DFT results

compound & symmetry & system & method & remark & result & experiment \\
\hline
orthorhombic perovskite KNbO3 & - & P = 10 GPa & DFT-HSE06 & doubtful & direction-averaged hole mass m_h (harmonic mean) 1.369 m_e & - \\
RbKInSb & #187 & - & SevenNet-l3i5 (machine-learned potential) & - & C11 17.60 GPa; C12 21.87 GPa; C13 10.51 GPa; C33 20.55 GPa; C44 7.33 GPa & - \\
Ti3Co2RuSi3 & #38 & - & DFT-PBEsol & doubtful: the average over energy may be far from the value at the Fermi level itself, and can even change the other way & near-Fermi-level density of states (DOS, window half-width ≈ 0.2 eV) 0.624 states/eV per atom & - \\
Li2ZnSnS4 & #112 & - & DFT-HSE06 & - & calculated band-gap energy 3.3 eV & Li2ZnSnS4 (Pc): band gap 2.87 eV (powder, diffuse reflectance) \\
Hf2InO & #194 & - & DFT-r2SCAN & - & mass density 12.26 g cm⁻³; mean nearest-neighbour (NN) spacing 2.501 Å; unit-cell parameter a 3.105 Å; c-axis length 15.83 Å; O-site bond length averaged over the 6 nearest neighbours 2.309 Å & - \\
FeIr8 & #139 & (001) biaxial strain, ε = +2% & DFT-r2SCAN & - & net magnetization 0.2 μ_B/atom & - \\
TiMoCo5Pt & #25 & - & PET-OMat-S (machine-learned potential) & - & bulk modulus 203 GPa & - \\
MgZnHg4Te6 & #8 & - & r²SCANh & - & calculated band-gap energy 0.8 eV & - \\